{"compound": "ScFeCo5P4", "space_group": "Amm2", "method": "r2SCAN", "crystallographic density D_x [g/cm^3]": 6.95, "atomization energy per atom [eV per atom]": 4.86, "total DOS at the Fermi energy [per eV per atom]": 0.33}
{"compound": "Cs3InH6", "space_group": "C2/m", "method": "r2SCAN", "crystallographic density D_x [g/cm^3]": 3.94, "signed distance to the hull of all other phases (positive above) [meV/atom]": 35, "atomization energy per atom [eV per atom]": 2.02}
{"compound": "TiGa3", "space_group": "Pm-3m", "method": "r2SCAN", "ΔH_f [eV per atom]": -0.3}
{"compound": "BeInAlS4", "space_group": "I-4", "method": "HSE06", "net spin moment [μ_B/atom]": 0.0}
{"compound": "Rb2NaSbF6", "space_group": "Fm-3m", "method": "r2SCAN", "V/N [A^3/atom]": 18}
{"compound": "CrRuCl6", "space_group": "P-62m", "method": "r2SCAN+U", "remark": "the magnetic order is undecided", "net spin moment [μ_B/atom]": 0.0}
{"compound": "BeIn2Te4", "space_group": "I-4", "method": "rev-vdW-DF2", "ΔH_f [eV per atom]": -0.3}
{"compound": "rock-salt scandium(III) nitride", "space_group": "Fm-3m", "system": "NSP calculation", "method": "r2SCAN", "shear modulus [GPa]": 169, "modulus of elasticity [GPa]": 401}
{"compound": "arsenolite (As4O6)", "space_group": "Fd-3m", "method": "HSE06", "calculated smallest direct band-gap energy E_g,dir [eV]": 5.47, "expt.": "band gap 4.0 eV (senarmontite type)"}
{"compound": "MgFeF6", "space_group": "C2/c", "method": "r2SCAN+U", "gravimetric capacity when filled with Li [mAh/g]": 133, "average Li insertion potential [V]": 6.62}
{"compound": "RbTiSe2", "space_group": "R-3m", "method": "PBE", "calculated electronic band gap [eV]": 0.0}
{"compound": "LaAsTe", "space_group": "I4/mmm", "method": "PBE", "ΔH_f [eV per atom]": -1.2}
{"compound": "Ba2CeMoO6", "space_group": "I4/m", "method": "r2SCAN+U", "crystallographic density D_x [g/cm^3]": 6.54, "signed distance to the hull of all other phases (positive above) [meV/atom]": 8}
{"compound": "CsCoAlO4", "space_group": "Pna21", "method": "r2SCAN", "net spin moment [μ_B/atom]": 0.0}
{"compound": "Cs2CaBr4", "space_group": "Pbam", "method": "DD-r2SCANH with spin-orbit coupling", "calculated electronic band gap [eV]": 6.9}
{"compound": "Cs2PbSn", "space_group": "C2/c", "method": "HSE06", "calculated electronic band gap [eV]": 1.2}
{"compound": "ThNiBN", "space_group": "P4/nmm", "method": "r2SCAN", "V/N [A^3/atom]": 13}
{"compound": "ReOs2B", "space_group": "P3m1", "system": "NSP calculation", "method": "r2SCAN", "calculated electronic band gap [eV]": 0.0}
{"compound": "CsInSn2Te6", "space_group": "P1", "method": "PBEsol", "crystallographic density D_x [g/cm^3]": 5.44}
{"compound": "Cr2VWO8", "space_group": "Immm", "method": "r2SCAN+U", "crystallographic density D_x [g/cm^3]": 6.30, "signed distance to the hull of all other phases (positive above) [meV/atom]": 5}
{"compound": "SrFe2O4", "space_group": "Ama2", "method": "r2SCAN", "net spin moment [μ_B/atom]": 0.0}
{"compound": "Cu2GeO5", "space_group": "P-1", "method": "r2SCAN+rVV10", "ΔH_f [eV per atom]": -1.0}
{"compound": "Cs3W2I9", "space_group": "R3m", "method": "r2SCAN+rVV10", "V/N [A^3/atom]": 41}
{"compound": "La4Yb3Rh4Te5", "space_group": "R-3m", "method": "PBE", "crystallographic density D_x [g/cm^3]": 7.64, "signed distance to the hull of all other phases (positive above) [meV/atom]": -2, "atomization energy per atom [eV per atom]": 4.79, "total DOS at the Fermi energy [per eV per atom]": 0.42}
{"compound": "La2Cu2O5", "space_group": "P42/m", "method": "r2SCAN", "V/N [A^3/atom]": 14, "expt.": "La2Cu2O5 (Pbam): volume 12.53 Å³/atom (diffraction)"}
{"compound": "MnVN2", "space_group": "Cmcm", "method": "r2SCAN", "ΔH_f [eV per atom]": -0.9}
{"compound": "CaIr4ZnB4", "space_group": "F222", "method": "r2SCAN", "ΔH_f [eV per atom]": -0.5}
{"compound": "LiTlTe", "space_group": "Pnma", "method": "r2SCAN+rVV10", "V/N [A^3/atom]": 27}
{"compound": "iron monoxide (FeO)", "space_group": "P321", "method": "r2SCAN+U", "crystallographic density D_x [g/cm^3]": 5.88, "expt.": "FeO (cubic, Fm-3m): density 5700 kg/m³ (298 K)"}
{"compound": "LiCuP2O6", "space_group": "C2/c", "method": "r2SCAN", "V/N [A^3/atom]": 11}
{"compound": "CsCoO2", "space_group": "I4122", "method": "r2SCAN+U", "max. atomic moment [μB]": 2.69, "saturation magnetisation μ_0M_s [T]": 0.00, "energetic preference for ferromagnetism over the lowest-lying alternative ordering [meV per magnetic atom]": -333, "expt.": "CsCoO2 (Cmce): ordered moment 2.628 μB (for Co, 300 K, neutron powder diffraction)"}
{"compound": "copper dichloride (CuCl2)", "space_group": "Pbca", "method": "r2SCAN", "remark": "the magnetic order is undecided", "max. atomic moment [μB]": 0.58, "saturation magnetisation μ_0M_s [T]": 0.00, "energetic preference for ferromagnetism over the lowest-lying alternative ordering [meV per magnetic atom]": -1, "expt.": "CuCl2 (C2/m): ordered moment 0.5 μB (for Cu, at 2 K, by neutron diffraction, on a powder)"}